Calculated properties

InSb₂S₄Cl [C2/m, #12] by BEEF-vdW → E_form -0.51 eV per atom
barringerite (diiron phosphide) by PBE0 → shear modulus (isotropic average) 69.6 GPa, orientation-averaged Young's modulus 173 GPa, isotropic Poisson's ratio 0.246
α-InCl [P213] by revPBE+D3 → E_form -0.92 eV per atom [measured: formation enthalpy = -44.5 kcal/mol, or -0.965 eV/atom (298 K)]
Eu₂ZnGe₂OS₆ [P4̄2₁m, #113] by LDA → lattice constant a 9.154 Å, length of lattice vector c 5.961 Å [measured: a = 9.397, c = 6.159 Å (powder XRD)]